Computed values

## Al$_2$PoTe$_2$ [Imm2, orthorhombic]
DFT-HSE06 results
Debye temperature Θ$_D$ from the average sound velocity: 175.4 K

## MgCuP [P4/nmm, tetragonal]
DFT-r2SCAN results
hole effective mass (harmonic mean over directions): 0.195 mₑ
Hill shear modulus: 49.53 GPa
modulus of elasticity (Hill average): 127.5 GPa
C$_{11}$: 190.6 GPa
C$_{12}$: 25.38 GPa

## WMn$_2$InB$_4$ [Pmmm, orthorhombic]
DFT-r2SCAN results
remark: doubtful
atomic volume: 10.1 Å3/atom

## V$_2$Au$_3$Zn [P4/mmm, tetragonal]
DFT (LDA) results
remark: doubtful: it includes the strain energy of another functional's geometry
heat of formation: 0.01 eV atom⁻¹

## Ti3Co3Si2Ge [P-6]
DFT (LDA) results
atomic volume: 12.5 Å3/atom

## Cu6SiO8 [Fm-3m], at 6 GPa
DFT-r2SCAN results
DOS within ~0.4 eV of E$_F$: 0.415 states/eV per atom

## LiNbO$_2$ [P6$_3$/mmc, hexagonal], -3% [1$\bar{1}$00] uniaxial strain
PBEsol+DMFT results
max. long-lived d moment (PM state): 0.000 Bohr magnetons
largest instantaneous d-shell magnetic moment: 1.509 Bohr magnetons

## MoMnOsZn [F$\bar{4}$3m, cubic]
DFT-r2SCAN results
DOS within ~0.2 eV of E$_F$: 0.742 states/eV per atom
average v$_F$: 3.525 10⁵ m/s
spin polarization P close to the Fermi level: 16.50 %
largest on-site spin moment: 3.818 Bohr magnetons

## Cu$_3$AgNb$_4$O$_{12}$ [P1, triclinic], at a pressure of 5 GPa
rMS-RPBEl results
computed minimum direct band gap: 0.861 eV

## CeIr$_3$ [R$\bar{3}$m, rhombohedral], +1.6% [11$\bar{2}$0] uniaxial strain
BEEF-vdW results
atomic volume: 18.4 Å3/atom
experimental value: unstrained CeIr3 (R-3m): volume = 17.65 Å³/atom (diffraction)

## C2H12Ga2N2 [P21/c], at 1 GPa
r²SCAN+D3(BJ) results
atomic volume: 8.7 Å3/atom

## RuGa$_2$ [Fddd, orthorhombic], (001)-plane biaxial strain: +1%
GW (G0W0@r²SCAN) results
computed minimum direct band gap: 1.466 eV

## Zr3Co4Ge4 [Immm]
SevenNet-l3i5 (machine-learned potential) results
heat of formation: -0.65 eV atom⁻¹

## α-BiFeO$_3$
CHGNet 0.3.0 (machine-learned potential) results
atomic volume: 12.8 Å3/atom
experimental value: volume = 12.48 Å³/atom (diffraction)

## CaRhO$_6$Br [P312, trigonal], (0001)-plane biaxial strain: -1.2%
BLYP results
atomic volume: 13.2 Å3/atom

## AgZn$_2$ScSe$_4$ [Pm, monoclinic]
vdW-DF-C09 results
computed energy gap: 1.09 eV

## ZrTiSnS6 [P3m1]
r²SCAN+rVV10 results
atomic volume: 21.7 Å3/atom

## Ti$_5$Mo$_6$Cu [Immm, orthorhombic]
DFT-PBEsol results
DOS within ~0.4 eV of E$_F$: 1.217 states/eV per atom

## CdZnAsH [R$\bar{3}$m, rhombohedral]
DFT-r2SCAN results
hole effective mass (harmonic mean over directions): 1.184 mₑ

## LuAgOSe [P4/nmm, tetragonal]
DFT-r2SCAN results
bulk modulus K: 90 GPa

## ZrTi$_2$Si$_2$ [P4/mbm, tetragonal], -1% [001] uniaxial strain
DFT-PBEsol results
atomic volume: 15.8 Å3/atom

## AlTi$_2$NbN$_4$ [R3m, rhombohedral], constrained to the CrTi$_2$NbN$_4$ lattice
DFT-r2SCAN results
mean distance to the closest neighbouring atom: 2.097 Å
mean Al-site bond distance (CN = 6): 2.061 Å

## MgAlInS2Te2 [C2]
DFT-PBEsol results
heat of formation: -0.72 eV atom⁻¹

## BiTe [Fm$\bar{3}$m, cubic]
DFT-HSE06 results
DOS within ~0.2 eV of E$_F$: 0.722 states/eV per atom

## TaRh$_2$Al [P4/mmm, tetragonal], -3% [110] uniaxial strain
PBEsol+DMFT results
max. long-lived d moment (PM state): 0.000 Bohr magnetons
largest instantaneous d-shell magnetic moment: 1.185 Bohr magnetons
quasiparticle mass enhancement factor m*/m$_b$: 1.041

## cubic Pb2MnWO6 [No. 225]
DFT-r2SCAN results
largest on-site spin moment: 4.473 Bohr magnetons

## In$_2$Ga$_3$As$_2$Bi$_3$ [Imm2, orthorhombic], (001)-plane biaxial strain: -1.5%
SevenNet-0 (machine-learned potential) results
E$_{strained}$ − E$_{unstrained}$: 1.859 meV atom⁻¹
average of the two in-plane principal stresses (tension taken as positive): -0.627 GPa

## Ti6CoPd [Pm-3]
DFT-PBEsol results
DOS within ~0.2 eV of E$_F$: 1.435 states/eV per atom

## YbMnIn$_5$ [P4/mmm, tetragonal]
DFT-r2SCAN results
remark: doubtful: two programs disagree under PBEsol
DOS within ~0.2 eV of E$_F$: 0.393 states/eV per atom

## HfNbCGe [P$\bar{3}$m1, trigonal], (11$\bar{2}$0)-plane biaxial strain: +2.4%
TM results
computed energy gap: 0.00 eV

## Y$_4$AuZn [P4/mmm, tetragonal]
OFR2 results
DOS within ~0.2 eV of E$_F$: 1.442 states/eV per atom

## LaCrCl2F4 [I4/mmm]
DFT (LDA) results
atomic volume: 21.7 Å3/atom